According to r2SCAN, Au substituting for Ag (site 2 of 2) in LiAg2SbSe4 in I-4 (1 in 8) has a unit-cell parameter a of 6.024 Å, a lattice parameter c of 11.73 Å, a ⟨d⟩ from the doped site to its 4 NNs of 2.628 Å and a relative change in mean atomic volume of -0.240 %.
According to r2SCAN, Pt$_4$AgCu$_5$ in P4/mmm has a unit-cell parameter a of 2.761 Å, a lattice parameter c of 17.88 Å, a D$_{calc}$ of 14.69 g/cm^3, a mean nearest-neighbour distance of 2.636 Å and a shortest nearest-neighbor distance of 2.618 Å.
According to HSE06, ZnTe in P6$_4$22 has a unit-cell parameter a of 4.313 Å, a lattice parameter c of 9.730 Å, a D$_{calc}$ of 6.133 g/cm^3, a mean nearest-neighbour distance of 2.698 Å and a shortest nearest-neighbor distance of 2.698 Å. Measurements on ZnTe (cubic, F-43m) find a density of 5.636 g/cm³ (single crystal, 298 K).
At the r2SCAN level, Si substituting for As (site 1 of 2) in In8N3As5 in I-4m2 (1 in 10) shows a unit-cell parameter a of 8.017 Å, a lattice parameter c of 11.45 Å, a ⟨d⟩ from the doped site to its 4 NNs of 2.579 Å and a relative change in mean atomic volume of -0.200 %.
At the r2SCAN level, $\mathrm{Mn_{Ga}}$ in V$_2$GaC MAX phase (1/8 substitution) shows a unit-cell parameter a of 2.908 Å, a lattice parameter c of 12.89 Å, a ⟨d⟩ from the doped site to its 12 NNs of 2.819 Å and a relative change in mean atomic volume of 0.199 %.
According to r2SCAN, As substituting for Ge in LaAuGe in P-6m2 (1 in 12) has a unit-cell parameter a of 4.437 Å, a lattice parameter c of 4.246 Å, a ⟨d⟩ from the doped site to its 3 NNs of 2.614 Å and a relative change in mean atomic volume of -0.082 %.
At the r2SCAN level, Cu$_2$CdGeTe$_4$ in I$\bar{4}$2m shows a unit-cell parameter a of 6.183 Å and a lattice parameter c of 11.99 Å. In experiments on Cu2CdGeTe4 (I-42m), a = 6.14 Å (tetragonal, XRD).
At the HSE06 level, Li$_2$PbO$_3$ in C2/c shows a unit-cell parameter a of 5.426 Å, a unit-cell parameter b of 9.220 Å, a lattice parameter c of 5.472 Å, a D$_{calc}$ of 7.010 g/cm^3, a mean nearest-neighbour distance of 2.125 Å and a conventional unit cell angle β of 111.3 degrees. Measurements on it find a = 5.45, b = 9.26, c = 5.48 Å (on the paper's own axes).
At the r2SCAN level, RbK2BiI6 in R3 shows a unit-cell parameter a of 8.759 Å and a lattice parameter c of 22.67 Å.
According to r2SCAN, $\mathrm{Cl_{Te}}$ (next to 2 Ba, 1 Ca and 3 Sr) in BaSr$_2$CaTe$_4$ in P2/m (1/16 substitution) has a unit-cell parameter a of 8.229 Å, a unit-cell parameter b of 4.711 Å, a lattice parameter c of 8.215 Å, a ⟨d⟩ from the doped site to its 6 NNs of 3.377 Å and a relative change in mean atomic volume of -1.615 %.
According to r2SCAN, substitutional Se on the Te site (Se_Te) in Pt2AuTe3 in P-3m1, No. 164 (1/18 substitution) has a unit-cell parameter a of 7.896 Å, a lattice parameter c of 5.256 Å, a ⟨d⟩ from the doped site to its 4 NNs of 2.743 Å and a relative change in mean atomic volume of -0.450 %.
At the r2SCAN level, Y2Ge2Bi in P4/mbm shows a unit-cell parameter a of 7.679 Å and a lattice parameter c of 4.113 Å.
At the HSE06 level, $\mathrm{S_{O}}$ in RaBiO$_2$I in C2/c (1/12 substitution) shows a unit-cell parameter a of 6.305 Å, a unit-cell parameter b of 14.98 Å, a lattice parameter c of 5.938 Å, a ⟨d⟩ from the doped site to its 2 NNs of 2.575 Å and a relative change in mean atomic volume of 3.687 %.
According to r2SCAN, SnGe$_4$SiN$_8$ in F$\bar{4}$3m has a unit-cell parameter a of 8.296 Å.
According to r2SCAN, LuNiAl$_2$ in Cmcm has a unit-cell parameter a of 4.013 Å, a unit-cell parameter b of 9.842 Å, a lattice parameter c of 6.780 Å, a D$_{calc}$ of 7.134 g/cm^3, a mean nearest-neighbour distance of 2.510 Å and a shortest nearest-neighbor distance of 2.437 Å.
According to PBEsol, ordered ZnS$_{0.25}$Te$_{0.75}$ in Cm has a unit-cell parameter a of 7.231 Å, a unit-cell parameter b of 4.178 Å, a lattice parameter c of 13.82 Å, a D$_{calc}$ of 5.462 g/cm^3, a mean nearest-neighbour distance of 2.509 Å and a mean interatomic distance between tellurium and its 4 nearest neighbouring atoms of 2.598 Å.